Calculated properties

SnMoS₄ in C2/m, no. 12 | PBE+D3(BJ) | average volume per atom 20.0 Å³ per atom
FeTi₂S₂Se₂ in C2/m, no. 12 | PBEsol | average volume per atom 15.6 Å³ per atom
Sc₂O₃ in R3̄c, no. 167 | PBE | average volume per atom 12.0 Å³ per atom [measured: Sc2O3 (Ia-3): volume = 11.89 Å³/atom (296 K, diffraction)]
HfTi₃O₈ in C222, no. 21 | MACE-MPA-0 (machine-learned potential) | average volume per atom 12.4 Å³ per atom
NiPdCo₄S₈ in F4̄3m, no. 216 | LDA | average volume per atom 14.1 Å³ per atom
RbNaTe in F4̄3m, no. 216 | SevenNet-0+D3(BJ) (machine-learned potential) | average volume per atom 41.4 Å³ per atom
Ta3HfNbC5 in Cm | PBEsol | average volume per atom 11.6 Å³ per atom
TaVN₂ in P321, no. 150 | PBEsol | average volume per atom 10.3 Å³ per atom
tiemannite (HgSe) | PBEsol | average volume per atom 29.0 Å³ per atom [measured: volume = 27.98 Å³/atom (diffraction)]
Cu₂ZnPbS₄ in I4̄, no. 82 | PET-OMAD-S (machine-learned potential) | average volume per atom 20.1 Å³ per atom
Ba2CaHfZr2O9 in Amm2 | PBE | average volume per atom 14.8 Å³ per atom
Al₄As₃P in P4̄3m, no. 215 | PBEsol+D3(BJ) | average volume per atom 21.7 Å³ per atom
NiAl₆ in R3̄m, no. 166 | MACE-MPA-0 (machine-learned potential) | average volume per atom 15.4 Å³ per atom
Fe₃Co in Cmmm, no. 65 | SevenNet-0 (machine-learned potential) | average volume per atom 11.2 Å³ per atom
PtNiSi2 in Pmn21 | PBE | average volume per atom 13.9 Å³ per atom
HfMoSi in Pnma, no. 62 | PET-OMat-S (machine-learned potential) | average volume per atom 16.6 Å³ per atom
AlAg in P4/mmm | EAM (force field) | average volume per atom 16.7 Å³ per atom [measured: AlAg (R-3m): volume = 17.18 Å³/atom (diffraction)]
PtAu in R-3m | PET-MAD-S 1.6 (machine-learned potential) | average volume per atom 16.3 Å³ per atom
AlGa₃P₂As₂ in R3m, no. 160 | PBE | average volume per atom 22.2 Å³ per atom
FeCo₆ in R3̄m, no. 166 | MEAM (force field) | average volume per atom 11.2 Å³ per atom
GaAs | PET-OMAD-S (machine-learned potential) | average volume per atom 22.7 Å³ per atom [measured: volume = 22.59 Å³/atom (diffraction)]
β-ZrSi | MACE-MPA-0 (machine-learned potential) | average volume per atom 17.6 Å³ per atom [measured: volume = 17.49 Å³/atom (diffraction)]
NaLiBa₂Pd₂H₆ in P3̄m1, no. 164 | PBE | average volume per atom 15.7 Å³ per atom
Sr3CaSi8 in C222 | PBEsol | average volume per atom 21.7 Å³ per atom
cubic antiperovskite Ca₃GeO in Pm3̄m, no. 221 | PBEsol+D3 | average volume per atom 20.1 Å³ per atom [measured: volume = 21.14 Å³/atom (diffraction)]
MnP-type PtSi | PBE | average volume per atom 15.4 Å³ per atom [measured: volume = 14.79 Å³/atom (diffraction)]
wurtzite BeO in P6₃mc, no. 186 | PET-OMat-S (machine-learned potential) | average volume per atom 7.1 Å³ per atom [measured: volume = 6.90 Å³/atom (diffraction)]
CsPbBr₂Cl in P4/mmm, no. 123 | PET-OMAD-S (machine-learned potential) | average volume per atom 38.8 Å³ per atom
hexagonal Na₃Bi in P6₃/mmc, no. 194 | PET-OMAD-S (machine-learned potential) | average volume per atom 30.6 Å³ per atom
InGa₄As₅ in I4̄, no. 82 | PET-MAD-S 1.6+D3(BJ) (machine-learned potential) | average volume per atom 23.5 Å³ per atom
SnO₂ in P4₂/nmc, no. 137 | r2SCAN | average volume per atom 11.4 Å³ per atom [measured: SnO2 (P42/mnm): volume = 11.92 Å³/atom (diffraction)]
CdSb in Pbca, no. 61 | MACE-MPA-0 (machine-learned potential) | average volume per atom 30.3 Å³ per atom [measured: volume = 28.46 Å³/atom (diffraction)]